GeSi [Pmm2] was studied in HISS, where its calculated band gap Eg equals 1.34 eV. In the lab, Si0.5Ge0.5 (alloy, amorphous) shows an optical gap of 1.43 eV (film, hydrogenated a-Si,Ge:H, about 50 at.% Ge, magnetron sputtered, Tauc plot).

ZrSbSe [Immm] was studied in LDA (VWN), where its calculated band gap Eg equals 0.00 eV.

Within optB88-vdW, IrPtCu [P4/nmm] is found to have a calculated band gap Eg of 0.00 eV.

Within r²SCAN, Cd2MgTe3 [Cmc21] (-2.25% [001] uniaxial strain) is found to have a calculated band gap Eg of 1.85 eV.

Within r2SCAN+D3(BJ), AlGaN2 [Pmn21] (-4.5% biaxial strain in (001), no Poisson relaxation) is found to have a calculated band gap Eg of 3.86 eV.

C3SiTi4 [Pmm2] was studied in MS-PBEl, where its calculated band gap Eg equals 0.00 eV.

Within LDA, Pt2Se4Te2Ti [P-3m1] (+2% strain along [11-20], no Poisson relaxation) is found to have a calculated band gap Eg of 0.00 eV.

Ga3InSe3Te [Cm] was studied in DD-r2SCANH, where its calculated band gap Eg equals 1.59 eV.

Within HSE06, Ca2ZnN2 [C2/m] is found to have a calculated band gap Eg of 1.32 eV. In experiments on Ca2ZnN2 (crystalline Ca2ZnN2, I4/mmm), the band gap is 1.6 eV (powder).

Within r²SCAN, LiMgRh2 [Fm-3m] is found to have a calculated band gap Eg of 0.00 eV.

Al2LaSi2Y [P-3m1] (at the lattice parameters of CaLaAl2Si2) was studied in HSE06, where its calculated band gap Eg equals 0.00 eV.

CdSeTeZn [I212121] (at a pressure of 8 GPa) was studied in r2SCAN+SOC, where its calculated band gap Eg equals 1.22 eV.

Within DD-r2SCANH, chalcostibite CuS2Sb [Pnma] (-1.6% (001) biaxial strain) is found to have a calculated band gap Eg of 1.68 eV. When CuS2Sb (Pnma) is measured, the optical gap is 1.4 eV (taken as an indirect edge, at an unstated temperature, by diffuse reflectance, on a powder).

Within DD-PBE0, 2H-Te2W is found to have a calculated band gap Eg of 1.13 eV. Experiment gives Te2W (1T' monolayer, Pmn21) a band gap of 0.06 eV (monolayer, film, doped, ARPES).

Within evGW0@PBEsol, MgSe7Y4 [Cm] is found to have a calculated band gap Eg of 1.59 eV.

Within PBEsol+D3, Cd3Hg2S5 [R3m] is found to have a calculated band gap Eg of 0.39 eV.

Within r2SCAN+D3(BJ), As2OSSe [P1] (remark: doubtful: the cells may differ in a second way, such as a distortion that only some of them made, so their differences needn't come from the stated change) is found to have a calculated band gap Eg of 1.72 eV.

AgCl6CuNaSc [R3] was studied in r²SCAN, where its calculated band gap Eg equals 2.12 eV.

Within evGW0@r2SCAN, As2CuGa3Te2 [P-4m2] (+1% (110) biaxial strain) is found to have a calculated band gap Eg of 0.63 eV.

Ag2FrKTe2 [P-3m1] was studied in r2SCANh, where its calculated band gap Eg equals 1.38 eV.

Within HSE06+D3, Br3Si [R-3] is found to have a calculated band gap Eg of 5.33 eV.

Hg2MgS5SeZn3 [Cm] was studied in r2SCAN+rVV10, where its calculated band gap Eg equals 1.08 eV.

Within HISS, wolframite-type MgMoO4 (-3.6% (001) biaxial strain) is found to have a calculated band gap Eg of 4.65 eV. In experiments on unstrained MgMoO4 (C2/m), the band gap is 4.97 eV (single crystal, optical absorption edge).

Within HSE06, AuSSrTe2Y [Cmcm] (at the lattice parameters of SrLaAuSTe2) is found to have a calculated band gap Eg of 1.61 eV.